Calculated properties

Zr4AlN3 (P63/mmc) | DFT-PBE | average volume per atom: 14 Å3/atom
monoclinic Ni2LiNaO4 (C2/m, #12), (001) plane strained biaxially by +2% | PET-OMat-S (machine-learned potential) | E_strained − E_unstrained: 5.578 meV atom⁻¹ | mean biaxial stress (tension positive): 4.544 GPa
rhombohedral ordered Sn0.125Ge0.875 (R3, #146) | DFT-PBE | calculated E_gap: 0.0 eV [measured: Sn0.125Ge0.875 (alloy, Fd-3m): band gap 0.49 eV (film, 4 K, photoluminescence peak)]
InAl7N8 (P3m1), -1% biaxial strain in the (10-10) plane | MACE-MPA-0+D3(BJ) (machine-learned potential) | average volume per atom: 11 Å3/atom
fluorite-type SrCl2 (Fm-3m, #225), (001) plane strained biaxially by -2% | r2SCAN+D3(BJ)-ATM (remark: without LO-TO splitting) | top zone-centre optical mode: 203 cm⁻¹
HfMoCo2Si2 (Pmc21), +1.5% biaxial strain in the (001) plane | DFT-PBE | lattice parameter a: 3.743 Å | lattice parameter b: 7.154 Å | c: 6.142 Å | density: 9.058 g cm⁻³ | average distance from each atom to its closest neighbor: 2.400 Å | shortest Si–X distance (X in the first shell): 2.265 Å
cubic PbNiCu2 (Fm-3m, #225) | DFT-PBEsol | density of states N(E) averaged over approximately E_F ± 0.2 eV: 0.462 states/eV per atom | avg. Fermi velocity v_F: 6.659 10⁵ m/s | stiffness matrix element C11: 112.2 GPa | stiffness matrix element C12: 131.5 GPa | stiffness matrix element C44: 42.41 GPa
monoclinic Al4N3P (Pm, #6), (001) plane strained biaxially by +1% | HSE06@PBE | calculated minimum vertical band gap: 1.414 eV
wurtzite AlSb (P63mc) | r2SCAN+D3(BJ) | energy difference ΔE with respect to the I-4m2 phase: -334.1 meV atom⁻¹
2H-AlCuO2 (P6_3/mmc, #194), pressurized to 10 GPa | PBE+D3 | calculated minimum vertical band gap: 2.450 eV
monoclinic Co2PdIrGe4 (Pm, #6) | PET-OMat-S (machine-learned potential) | Voigt–Reuss–Hill shear modulus: 55.28 GPa | modulus of elasticity (Hill average): 147.0 GPa | Poisson's ratio (Hill): 0.329 | aggregate compressional wave velocity V_P: 4.699 km s⁻¹ | shear sound speed (polycrystalline): 2.371 km s⁻¹ | θ_D from the mean sound velocity: 321.4 K
monoclinic HgInAsS3 (Cc, #9) | PW91 (remark: doubtful: it includes the strain energy of another functional's geometry) | heat of formation: -0.2 eV atom⁻¹
B3 MgO | GW (G0W0@PBE) | calculated minimum vertical band gap: 5.976 eV [measured: MgO (rock salt, Fm-3m): band gap 7.7 eV]
orthorhombic FeSeS (Pmn2_1, #31), (100) plane strained biaxially by +2.4% | PET-OMAD-S (machine-learned potential) | average volume per atom: 15 Å3/atom
NbMoSe2Te2 (P-6m2) | optB88-vdW | density of states N(E) averaged over approximately E_F ± 0.2 eV: 0.687 states/eV per atom
rhombohedral CdCaC2O6 (R-3, #148) | DFT-PBEsol | lattice parameter a: 4.973 Å | c: 16.50 Å | density: 3.843 g cm⁻³ | average distance from each atom to its closest neighbor: 1.497 Å